Simulation summary

## orthorhombic TiTaAl6 intermetallic (space group Cmmm), -3% biaxial strain in the (001) plane
LDA results
theoretical band gap: 0.00 eV

## PbSiN2 (space group P3m1)
r2SCAN+rVV10 results
hole mass (harmonic mean over directions): 0.458 m_e

## trigonal cobalt zinc telluride (CoZnTe2) (space group P-3m1), -1.5% uniaxial strain along [11-20]
RPBE results
volume: 21.1 Å³/atom

## 1T-hafnium(IV) selenide (space group P-3m1), at 2 GPa
r2SCAN+rVV10 results
volume: 23.9 Å³/atom

## monoclinic gallium indium oxide (GaInO3) (space group C2/m), at 6 GPa
PBEsol results
longest distance from In to its first shell of neighbours: 2.351 Å
change in volume: -3.756 %

## YAH (yttrium monoaluminate), -0.8% uniaxial strain along [1-100]
PBEsol results
volume: 11.6 Å³/atom
observed: unstrained YAlO3 (P63/mmc): volume 12.34 Å³/atom (diffraction)

## MgHgBr4, sheet
HSE03 results
ionization energy: 7.53 eV

## In2GaSb3 (space group Imm2)
PBE+rVV10L results
volume: 33.6 Å³/atom

## tetragonal AgSbSe2 (silver antimony diselenide) (space group P4/mmm), +1.5% uniaxial strain along [110]
PET-OMat-S (machine-learned potential) results
energy relative to the unstrained cell: 1.247 meV/atom
uniaxial stress, positive in tension: 1.094 GPa

## rhombohedral ordered BiSbS1.5Te1.5 (space group R3m), +3% biaxial strain in the (001) plane
PBE+D3(BJ) results
lattice constant a: 4.259 Å
lattice constant c: 55.15 Å
density: 6.556 g/cm³
mean distance to the nearest neighbour: 2.940 Å
shortest distance from Bi to its first shell of neighbours: 2.795 Å
longest distance from Bi to its first shell of neighbours: 3.051 Å

## ZrTiGeSi3 (space group C2), -1% biaxial strain in the (001) plane
r²SCAN results
theoretical band gap: 0.00 eV

## trigonal palladium platinum telluride (PdPtTe2) (space group P-3m1), at 1 GPa
r²SCAN results
density of states within about 0.2 eV of the Fermi level: 0.483 states/eV per atom

## HfZr3CN3 (space group R3m), +0.5% uniaxial strain along [1-100]
PBEsol results
volume: 12.0 Å³/atom

## monoclinic ordered W0.25Mo0.75O3 (space group Pm)
r2SCAN+rVV10 results
formation energy: -2.12 eV/atom

## pyrite-type iridium disulphide
HSE03 results
theoretical band gap: 0.00 eV
observed: IrS2 (Pnma): optical gap 0.9 eV (298 K)

## monoclinic Mg4PdZn intermetallic (space group C2/m), -0.5% uniaxial strain along [010]
PBE results
lattice constant a: 10.68 Å
lattice constant b: 3.305 Å
lattice constant c: 6.677 Å
density: 3.994 g/cm³
mean distance to the nearest neighbour: 2.767 Å
shortest distance from Pd to its first shell of neighbours: 2.751 Å

## monoclinic ordered Hf0.25Ti0.75O2 (space group P2), +1.5% biaxial strain in the (001) plane
PBE results
lattice constant a: 4.742 Å
lattice constant b: 5.714 Å
lattice constant c: 4.946 Å
density: 5.577 g/cm³
mean distance to the nearest neighbour: 1.908 Å
shortest distance from O to its first shell of neighbours: 1.868 Å

## orthorhombic iron nickel boride (FeNiB) (space group Ima2)
WC results
net magnetic moment: 0.68 μB/atom

## rhombohedral AlCu intermetallic (space group R-3m)
PBEsol results
density: 5.614 g/cm³
mean distance to the nearest neighbour: 2.586 Å
lattice constant a: 2.753 Å
lattice constant c: 12.24 Å
mean distance from the Al site to its 12 nearest neighbours: 2.670 Å
observed: AlCu (body-centered orthorhombic): density 5.13 g/cm³

## D023 Pd3In
r2SCAN+SOC results
theoretical band gap: 0.00 eV

## trigonal ReTe2 (rhenium ditelluride) (space group P-3m1)
LDA results
net magnetic moment: 0.32 μB/atom

## rhombohedral ordered Ge0.25Si0.75 (space group R3m), -2.4% biaxial strain in the (0001) plane
SCAN results
theoretical smallest direct gap: 1.711 eV

## tetragonal ordered GaP0.8As0.2 (space group I-4m2)
PBE results
hole mass (harmonic mean over directions): 0.171 m_e

## cubic Li2InPb intermetallic (space group Fm-3m)
PET-OMat-S (machine-learned potential) results
bulk modulus: 29 GPa